With DFT-HSE06, we obtain for CdHfPd2 in Fm-3m a calculated band gap of 0.00 eV.
With PBEsol+DMFT, we obtain for CoFe2Mn in P4/mmm (1 + 1 superlattice) a largest long-lived d-shell local moment in the paramagnetic state of 1.759 μB and a largest equal-time local magnetic moment of any d shell of 2.527 μB.
With DFT-r2SCAN, we obtain for Al3Cu2 in P-3m1 a near-Fermi-level density of states (DOS, window half-width ≈ 0.4 eV) of 0.225 states/eV per atom.
Calculations on Sc2SeSF2 in P4mm (1 + 1 superlattice) with DFT-HSE06 yield a reciprocal of the direction-averaged inverse hole effective mass of 0.468 m0.
Calculations on CoFeNiPt in Pm (2 + 2 superlattice) with DFT-PBEsol yield an average volume per atom of 11.9 Å³/atom.
Calculations on a freestanding sheet of PbSeTeZn with r²SCAN+D3(BJ) (remark: doubtful) yield an electron affinity of 4.23 eV.
When B2Hf (P6/mmm) is measured, the bulk modulus is 282 GPa (powder, radial X-ray diffraction under pressure). Calculations on AlB2-type B2Hf with DFT-r2SCAN yield a K0 of 257 GPa.
Calculations on AlBiCsH in P3m1 with DFT (LDA) yield a reciprocal of the direction-averaged inverse hole effective mass of 0.130 m0, a GH of 17.57 GPa, a Young's modulus (Voigt–Reuss–Hill average) of 43.79 GPa, a c11 of 67.26 GPa, a c12 of 19.73 GPa and a c13 of 15.53 GPa.
Calculations on CsCu3KP2Rb in R3m (1 + 1 superlattice) with DFT-PBEsol yield a reciprocal of the direction-averaged inverse hole effective mass of 1.208 m0, a GH of 9.53 GPa, a Young's modulus (Voigt–Reuss–Hill average) of 25.48 GPa, a maximum zone-centre phonon frequency ω_max of the modelled cell of 370.6 cm^-1, a ν (Hill average) of 0.336 and an isotropic aggregate VP of 3.023 km/s.
With SevenNet-l3i5 (machine-learned potential), we obtain for ordered Ba0.5Sr0.5PbBr in R-3m (2 + 2 superlattice) a formation enthalpy of -1.30 eV/atom.
With MVS, we obtain for As2HfRh2 in P-3m1 a calculated band gap of 0.00 eV.
Calculations on MoNbS8TaZr in Cm (1 + 1 superlattice) with DFT (LDA) yield a near-Fermi-level density of states (DOS, window half-width ≈ 0.4 eV) of 0.550 states/eV per atom.
Experiment gives GeS2 (amorphous) an optical gap of 3.15 eV. Calculations on GeS2 in P42/nmc with TASK yield a calculated band gap of 2.25 eV.
With LAK, we obtain for Cr2IrNb4Rh in P4/mmm (1 + 1 superlattice) a near-Fermi-level density of states (DOS, window half-width ≈ 0.4 eV) of 0.688 states/eV per atom.
With DFT-PBEsol, we obtain for AgCoTiW in Pm a crystal density of 11.31 g/cc, an average nearest-neighbor distance of 2.565 angstrom, a lattice parameter a of 5.893 angstrom, a b of 3.096 angstrom, a lattice parameter c of 6.415 angstrom and a lattice parameter β (conventional cell) of 90.27 degrees.
With CAM-B3LYP, we obtain for AgCdNaSSe in P3m1 (3 + 3 superlattice) a calculated band gap of 3.30 eV.
Calculations on LuScNi2Al4 in Amm2 (1 + 1 superlattice) with DFT-PBEsol yield a formation enthalpy of -0.66 eV/atom.
Calculations on Pt3Rb2Se4 in Fmmm with optB88-vdW yield an average volume per atom of 27.0 Å³/atom.
With DFT-r2SCAN, we obtain for ordered Ba0.5Ca0.5HgGe in P-6m2 (2 + 2 superlattice) a crystal density of 7.390 g/cc, an average nearest-neighbor distance of 2.900 angstrom, a lattice parameter a of 4.626 angstrom, a lattice parameter c of 17.55 angstrom, an average distance between Ba and its 12 nearest neighbours of 3.606 angstrom and an average distance between Ca and its 12 nearest neighbours of 3.319 angstrom.
With PBEsol+D3(BJ), we obtain for Ba2CuAgSb2 in P-6m2 (1 + 1 superlattice) a GH of 34.83 GPa, a Young's modulus (Voigt–Reuss–Hill average) of 85.93 GPa, a maximum zone-centre phonon frequency ω_max of the modelled cell of 190.7 cm^-1, a ν (Hill average) of 0.234, an isotropic aggregate VP of 3.843 km/s and a vt (polycrystal) of 2.265 km/s.
Calculations on ordered Ta0.5Nb0.5S2 in P-6m2 (1 + 1 superlattice) with rVV10 yield a K0 of 53 GPa.
With DFT-r2SCAN, we obtain for Cu2PdTa in Pmmn a near-Fermi-level density of states (DOS, window half-width ≈ 0.4 eV) of 0.459 states/eV per atom.
Calculations on Br4H2LuSc in P-6m2 (1 + 1 superlattice) with TASK yield an electron band mass of 5.11 m0.
Calculations on Al3Pt3Ti2 in R-3m (1 + 1 superlattice) with DFT-r2SCAN yield a crystal density of 10.48 g/cc, an average nearest-neighbor distance of 2.738 angstrom, a lattice parameter a of 5.623 angstrom, a lattice parameter c of 13.23 angstrom, an average distance between Al and its 12 nearest neighbours of 2.775 angstrom and an average distance between Pt and its 12 nearest neighbours of 2.775 angstrom.
Calculations on a sheet of In2O (two layers, parallel, In over a deeper In) with r²SCAN+D4 yield a vacuum work function of 4.27 eV.
With r²SCAN+SOC, we obtain for Ta2Ti2WRu3 in P4/mmm (4 + 4 superlattice) a near-Fermi-level density of states (DOS, window half-width ≈ 0.4 eV) of 0.595 states/eV per atom.
With DFT-PBEsol, we obtain for IrRhTiZn in F-43m (remark: doubtful: the average over energy may be far from the value at the Fermi level itself, and can even change the other way) a near-Fermi-level density of states (DOS, window half-width ≈ 0.4 eV) of 0.250 states/eV per atom.
Calculations on Ti2C in Fd-3m with DFT-r2SCAN yield a formation enthalpy of -0.79 eV/atom.
In the lab, NbSe2 (R3m) shows a volume of 21.62 Å³/atom (diffraction). Calculations on 3R-NbSe2 in R3m with rev-vdW-DF2 yield an average volume per atom of 21.8 Å³/atom.
With DFT-r2SCAN, we obtain for Hf2CuPd in P21/m (2 + 2 superlattice) a crystal density of 12.57 g/cc, an average nearest-neighbor distance of 2.714 angstrom, a lattice parameter a of 6.297 angstrom, a b of 3.333 angstrom, a lattice parameter c of 6.634 angstrom and a lattice parameter β (conventional cell) of 90.39 degrees.
Calculations on ordered Cd0.5Hg0.5S in R3m with DFT (LDA) (remark: doubtful: the gap is so narrow that the bands may be inverted) yield a reciprocal of the direction-averaged inverse hole effective mass of 0.088 m0.
With r²SCAN+D3(BJ), we obtain for ClH2I3LuY in P3m1 (2 + 2 superlattice) a reciprocal of the direction-averaged inverse hole effective mass of 1.618 m0.